| compound | space group | case | functional | remark | result | measured |
|---|---|---|---|---|---|---|
| AuIrSe₂ | R-3m | - | DFT (PBEsol) | - | electron effective mass m* 0.28 m0 | - |
| Mg₂Cl₃Br | Pmm2 | - | rVV10 | without LO-TO splitting | highest phonon wavenumber at q = 0 (without LO–TO splitting) 378 1/cm | - |
| CaTl₂I₄ | C2/m | at 1 GPa | MACE-MPA-0 (machine-learned potential) | - | mean atomic volume 41.0 Å3/atom | - |
| Al₅PSb₄ | I-4 | - | PET-OMAD-S (machine-learned potential) | - | lowest zone-centre optic mode frequency (negative when imaginary) 78.93 1/cm; orientation-averaged phonon thermal conductivity at room temperature 23.03 W/m-K; phonon thermal conductivity κph in the plane normal to c at room temperature 23.58 W/m-K; lattice thermal conductivity parallel to c (300 K) 21.94 W/m-K; directionally averaged lattice thermal conductivity at room temperature without isotope scattering 23.32 W/m-K | - |
| BaAg₂As₄ | Fddd | on the lattice of BaAg2P4 | MS1 | - | theoretical energy band gap 0.00 eV | - |
| Sr₂GeO₄ | I4/mmm | +2% biaxial strain in the (001) plane | r2SCAN meta-GGA | - | E(ε) − E(0) 7.265 meV atom⁻¹; average in-plane normal stress (+ tensile, − compressive) 4.299 GPa | - |
| V₂Co₃ | I4/mmm | - | r2SCAN meta-GGA | - | mean atomic volume 11.4 Å3/atom | - |
| Rh₇Al | Fm-3m | - | r²SCAN+rVV10 | - | enthalpy of formation -0.28 eV atom⁻¹ | - |
| Ag4Au2TaNbS8 | P-4m2 | - | DFT (PBEsol) | - | mean atomic volume 25.9 Å3/atom | - |
| MgZn₄Se₂Te₃ | R3m | - | HSE06 hybrid DFT | without LO-TO splitting | highest phonon wavenumber at q = 0 (without LO–TO splitting) 302 1/cm | - |
| HfPd₂Mg | P6₃/mmc | - | DFT (PBEsol) | - | enthalpy of formation -0.63 eV atom⁻¹ | - |
| ottemannite (Sn₂S₃) | - | +0.5% uniaxial strain along [010] | PET-MAD-S 1.6 (machine-learned potential) | - | lowest zone-centre optic mode frequency (negative when imaginary) 29.35 1/cm | - |
| LaClBrI | R3m | - | DFT-LDA | - | enthalpy of formation -2.18 eV atom⁻¹ | - |
| AuCd-type MoIr | - | - | vdW-DF2 | without LO-TO splitting | highest phonon wavenumber at q = 0 (without LO–TO splitting) 196 1/cm | - |
| Sc₂RuAl | Fm-3m | - | MS2 | - | enthalpy of formation -0.52 eV atom⁻¹ | - |
| Cd4SnS5 | I4/mmm | - | MS1 | - | mean atomic volume 21.4 Å3/atom | - |
| HfNbCu₂Si₄ | P4mm | - | r²SCAN+SOC | - | enthalpy of formation -0.46 eV atom⁻¹ | - |
| SrCo₂Ge₂ | Fmmm | - | HSEsol | - | average DOS within approximately ±0.4 eV of the Fermi level 0.225 states/eV per atom | - |
| Rh2Cu3 | I4/mmm | at 8 GPa | r²SCAN+D3(BJ)-ATM | - | theoretical energy band gap 0.00 eV | - |
| Li₂BaBiP | I4mm | - | PET-OMat-S (machine-learned potential) | - | incompressibility 36 GPa | - |
| NaAgPbCdCl₆ | R3 | - | DFT (PBEsol) | - | Debye temperature from elastic wave velocities 159.7 K | - |
| MgGeO₃ ilmenite | - | - | r²SCAN+D3(BJ) | - | mean atomic volume 9.6 Å3/atom | volume 9.67 Å³/atom (diffraction) |
| InAl3Sb2P2 | P3m1 | - | MS2 | - | electron effective mass m* 0.15 m0 | - |
| NbTi₂Mo₅ | I4/mmm | - | DFT (PBEsol) | - | resistivity ρ at 300 K 9.0 μΩ cm | - |
| BeTe | P4/nmm | - | r²SCAN+rVV10 | - | mean atomic volume 24.0 Å3/atom | - |
| HfPt₂S₂Se₄ | Cm | - | rVV10 | - | electron effective mass m* 0.35 m0 | - |
| AlN | P4₂/mnm | - | SCAN+rVV10 | - | theoretical minimum direct band gap 4.528 eV | AlN (F-43m): smallest direct gap 5.93 eV (film, spectroscopic ellipsometry) |
| CoCuAl₂ | Fm-3m | - | HSE06 hybrid DFT | - | mean atomic volume 12.1 Å3/atom | - |
| La2ZnGe | Fm-3m | - | DFT (PBEsol) | - | C44 36.01 GPa; free-carrier plasma energy averaged over all directions 3.797 eV; orientationally averaged ρλ figure of merit 17.95 10⁻¹⁶ Ω m²; Poisson's ratio (Voigt–Reuss–Hill average) 0.314; longitudinal wave velocity of the polycrystalline aggregate 3.728 km s⁻¹; shear sound speed (polycrystalline) 1.943 km s⁻¹ | - |
| In₄Al₂NAs₅ | Pm | - | rev-vdW-DF2 | - | enthalpy of formation -0.19 eV atom⁻¹ | - |
| FePt₂Ni | P4/mmm | -0.75% uniaxial strain along [001] | HSE06 hybrid DFT | - | lowest zone-centre optic mode frequency (negative when imaginary) 105.2 1/cm | - |
| CdInBiTe | R3m | - | DFT (PBEsol) | - | lowest zone-centre optic mode frequency (negative when imaginary) 24.45 1/cm; lattice thermal conductivity parallel to c (300 K) 3.846 W/m-K | - |